Computed values

compound  symmetry  system  method  result  experiment
CuAgAl2Te4  P1  -  HSE  computed band gap 0.77 eV  -
HfMoSe4  Cm  -  HSE06+D3(BJ)  average volume per atom 20.7 Å³/atom  -
Zr2CdC  P63/mmc, no. 194  -  GGA-PBEsol  average volume per atom 17.8 Å³/atom  -
Mg3P2O8  Cmce, no. 64  biaxial ε∥ = -2%, (001) plane  PET-MAD-S 1.6 (machine-learned potential)  average volume per atom 9.6 Å³/atom  unstrained Mg3P2O8 (P21/c): volume 12.24 Å³/atom (296 K, diffraction)